Calculations on CGa$_4$ (P$\bar{4}$3m, no. 215) with rev-vdW-DF2 yield a density of 5.911 g/cm³, a mean distance to the nearest neighbour of 2.052 Å, a lattice constant a of 4.340 Å and a mean distance from the C site to its 4 nearest neighbours of 2.052 Å.
With DFT (r2SCAN), we obtain for BaSO$_4$ (barium sulfate) (Cmcm, no. 63) a density of 3.825 g/cm³, a mean distance to the nearest neighbour of 1.682 Å, a lattice constant a of 7.594 Å, a lattice constant b of 6.869 Å, a lattice constant c of 7.768 Å and a mean distance from the Ba site to its 8 nearest neighbours of 2.774 Å. When BaSO4 (Pnma) is measured, the density is 4.49 g/cm³ (298 K).
Calculations on TaVCN (R3m) with DFT (PBEsol) yield a density of 10.89 g/cm³, a mean distance to the nearest neighbour of 2.100 Å, a lattice constant a of 3.038 Å, a lattice constant c of 14.76 Å and a mean distance from the V site to its 6 nearest neighbours of 2.118 Å.
With DFT (PBEsol), we obtain for AlLu$_2$O$_6$Sc (P$\bar{6}$m2, no. 187) a density of 7.096 g/cm³, a mean distance to the nearest neighbour of 1.997 Å, a lattice constant a of 3.446 Å, a lattice constant c of 11.78 Å and a mean distance from the Lu site to its 6 nearest neighbours of 2.230 Å.
Calculations on Hg$_3$Sn (C2/m, no. 12) with DFT (PBEsol) yield a density of 11.90 g/cm³, a mean distance to the nearest neighbour of 2.862 Å, a lattice constant a of 5.557 Å, a lattice constant b of 3.185 Å, a lattice constant c of 11.46 Å and a β of the conventional cell of 97.82 °.
Calculations on Pb3ZrSn2O9 (Cmmm) with DFT (r2SCAN) yield a density of 8.720 g/cm³, a mean distance to the nearest neighbour of 2.179 Å, a lattice constant a of 5.802 Å, a lattice constant b of 17.43 Å, a lattice constant c of 4.120 Å and a mean distance from the Sn site to its 6 nearest neighbours of 2.047 Å.
With DFT (PBE), we obtain for Ga$_3$LuO$_6$ (Cm, no. 8) (remark: doubtful) a density of 6.261 g/cm³ and a mean distance from the Lu site to its 4 nearest neighbours of 2.213 Å.
With DFT (PBEsol), we obtain for AlAsInP (Pmm2, no. 25) a density of 4.287 g/cm³, a mean distance to the nearest neighbour of 2.450 Å, a lattice constant a of 4.065 Å, a lattice constant b of 4.091 Å, a lattice constant c of 5.771 Å and a mean distance from the Al site to its 4 nearest neighbours of 2.429 Å.
Calculations on Al$_2$Ga$_5$O$_{12}$Y (R3, no. 146) with DFT (PBEsol) yield a density of 5.697 g/cm³, a mean distance to the nearest neighbour of 1.928 Å, a lattice constant a of 5.042 Å, a lattice constant c of 27.14 Å and a mean distance from the Y site to its 6 nearest neighbours of 2.231 Å.
Calculations on CdCr$_6$Ge (Pm$\bar{3}$, no. 200) ((001) in-plane biaxial strain of +0.8%) with DFT (PBEsol) yield a density of 8.222 g/cm³, a mean distance to the nearest neighbour of 2.222 Å, a shortest distance from Cr to its first shell of neighbours of 2.085 Å, a longest distance from Cr to its first shell of neighbours of 2.121 Å and a strain normal to the (001) plane of -0.520 %.
Calculations on TlAsGe2N4 (I-4) with DFT (PBEsol) yield a density of 7.208 g/cm³, a mean distance to the nearest neighbour of 2.005 Å, a lattice constant a of 5.166 Å, a lattice constant c of 8.296 Å and a mean distance from the As site to its 4 nearest neighbours of 2.283 Å.
With DFT (PBEsol), we obtain for CdGa$_4$O$_8$Zn (F$\bar{4}$3m, no. 216) a density of 6.316 g/cm³, a mean distance to the nearest neighbour of 2.005 Å, a lattice constant a of 8.504 Å and a mean distance from the Ga site to its 6 nearest neighbours of 2.008 Å.
With rev-vdW-DF2, we obtain for AsGe$_2$V (R3m, no. 160) a density of 6.021 g/cm³, a mean distance to the nearest neighbour of 2.513 Å, a lattice constant a of 3.582 Å, a lattice constant c of 20.19 Å and a mean distance from the As site to its 3 nearest neighbours of 2.463 Å.
Calculations on TaSbSe5 (P2/m) with DFT (PBEsol) yield a density of 6.062 g/cm³, a mean distance to the nearest neighbour of 2.559 Å, a lattice constant a of 8.306 Å, a lattice constant b of 4.539 Å, a lattice constant c of 10.14 Å and a β of the conventional cell of 90.06 °.
With DFT (PBEsol), we obtain for half-Heusler AsNiV (F$\bar{4}$3m, no. 216) a density of 7.205 g/cm³, a mean distance to the nearest neighbour of 2.399 Å, a lattice constant a of 5.541 Å and a mean distance from the As site to its 4 nearest neighbours of 2.399 Å.
With DFT (LDA), we obtain for NbRu$_4$Ti (F$\bar{4}$3m, no. 216) a density of 10.26 g/cm³, a mean distance to the nearest neighbour of 2.637 Å, a lattice constant a of 7.067 Å and a mean distance from the Ru site to its 6 nearest neighbours of 2.499 Å.
With DFT (r2SCAN), we obtain for CGe$_4$PbSi$_4$ (R3m, no. 160) a density of 4.980 g/cm³, a mean distance to the nearest neighbour of 2.294 Å, a lattice constant a of 3.857 Å, a lattice constant c of 48.29 Å and a mean distance from the Pb site to its 4 nearest neighbours of 2.629 Å.
Calculations on 2H-tungsten disulfide (P6$_3$/mmc, no. 194) with rev-vdW-DF2 yield a density of 7.631 g/cm³, a mean distance to the nearest neighbour of 2.416 Å, a lattice constant a of 3.170 Å, a lattice constant c of 12.40 Å and a mean distance from the S site to its 3 nearest neighbours of 2.416 Å. In experiments on WS2 (P63/mmc), the density is 7.6 g/cm³ (hexagonal, 298 K) and a = 3.15, c = 12.27 Å (2H).
Calculations on Li4SbVO6 (C2) with DFT (PBE) yield a density of 4.258 g/cm³, a mean distance to the nearest neighbour of 2.040 Å, a lattice constant a of 5.271 Å, a lattice constant b of 8.987 Å, a lattice constant c of 5.208 Å and a β of the conventional cell of 110.4 °.
With DFT (PBEsol), we obtain for LaNdFeO4 (I4mm) a density of 7.087 g/cm³, a mean distance to the nearest neighbour of 2.151 Å, a lattice constant a of 3.892 Å, a lattice constant c of 12.47 Å and a mean distance from the Fe site to its 4 nearest neighbours of 1.946 Å.
Calculations on KLaTi2O6 (P4/mmm) with DFT (LDA) yield a density of 5.342 g/cm³, a mean distance to the nearest neighbour of 2.074 Å, a lattice constant a of 3.852 Å, a lattice constant c of 7.747 Å and a mean distance from the K site to its 12 nearest neighbours of 2.807 Å.
With DFT (PBEsol), we obtain for Cs$_2$AgBiBr$_6$ (cesium silver bismuth bromide) (Fm$\bar{3}$m, no. 225) a density of 5.037 g/cm³, a mean distance to the nearest neighbour of 3.002 Å, a lattice constant a of 11.19 Å and a mean distance from the Ag site to its 6 nearest neighbours of 2.753 Å. In experiments on it, a = 11.271 Å.
With DFT (PBEsol), we obtain for AuPdTa$_6$ (Pm$\bar{3}$, no. 200) a density of 16.82 g/cm³, a mean distance to the nearest neighbour of 2.642 Å, a lattice constant a of 5.157 Å and a mean distance from the Pd site to its 12 nearest neighbours of 2.879 Å.
Calculations on AlLi$_3$SrTe$_4$ (P$\bar{4}$3m, no. 215) ((001) in-plane biaxial strain of -1%) with DFT (PBE) yield a density of 3.784 g/cm³, a mean distance to the nearest neighbour of 2.780 Å, a shortest distance from Al to its first shell of neighbours of 2.645 Å, a longest distance from Al to its first shell of neighbours of 2.645 Å and a strain normal to the (001) plane of 0.976 %.
Calculations on BaCeNaO$_6$P (F$\bar{4}$3m, no. 216) with DFT (PBEsol) yield a density of 5.669 g/cm³, a mean distance to the nearest neighbour of 2.006 Å, a lattice constant a of 7.941 Å and a mean distance from the P site to its 6 nearest neighbours of 1.741 Å.
With rev-vdW-DF2, we obtain for As$_4$SSe (P$\bar{3}$m1, no. 164) a density of 5.251 g/cm³, a mean distance to the nearest neighbour of 2.580 Å, a lattice constant a of 3.706 Å, a lattice constant c of 21.84 Å and a mean distance from the As site to its 6 nearest neighbours of 2.799 Å.
Calculations on Cr$_3$O$_{12}$W (Pm, no. 6) with rVV10 yield a density of 4.534 g/cm³, a mean distance to the nearest neighbour of 1.690 Å, a lattice constant a of 4.110 Å, a lattice constant b of 3.524 Å, a lattice constant c of 13.45 Å and a β of the conventional cell of 90.27 °.
Calculations on Na$_3$NbSe$_4$ (I$\bar{4}$3m, no. 217) with DFT (PBE) yield a density of 3.744 g/cm³, a mean distance to the nearest neighbour of 2.672 Å, a lattice constant a of 7.511 Å and a mean distance from the Nb site to its 4 nearest neighbours of 2.429 Å.
Calculations on TaRuIrCo (Pmmm) with DFT (r2SCAN) yield a density of 16.03 g/cm³, a mean distance to the nearest neighbour of 2.677 Å, a lattice constant a of 3.768 Å, a lattice constant b of 3.803 Å, a lattice constant c of 3.854 Å and a mean distance from the Ta site to its 12 nearest neighbours of 2.693 Å.
Calculations on 3R-tantalum diselenide with PBE+D3(BJ) yield a density of 8.836 g/cm³, a mean distance to the nearest neighbour of 2.595 Å, a lattice constant a of 3.425 Å, a lattice constant c of 18.81 Å and a mean distance from the Ta site to its 6 nearest neighbours of 2.596 Å. Experiment gives TaSe2 (R3m) a density of 8.6 g/cm³ (3R) and a = 3.437 Å (3R).
Calculations on anti-Ruddlesden-Popper Ba$_4$OSb$_2$ with DFT (PBEsol) yield a density of 5.484 g/cm³, a mean distance to the nearest neighbour of 2.987 Å, a lattice constant a of 5.205 Å, a lattice constant c of 18.08 Å and a mean distance from the Ba site to its first shell of neighbours of 2.762 Å. Experimentally, it has a = 5.116, c = 17.946 Å (diffraction).
Calculations on NbO$_{10}$Sb$_2$Ta (Pm, no. 6) with DFT (PBEsol) yield a density of 5.860 g/cm³, a mean distance to the nearest neighbour of 1.930 Å, a lattice constant a of 6.751 Å, a lattice constant b of 3.824 Å, a lattice constant c of 7.752 Å and a β of the conventional cell of 106.4 °.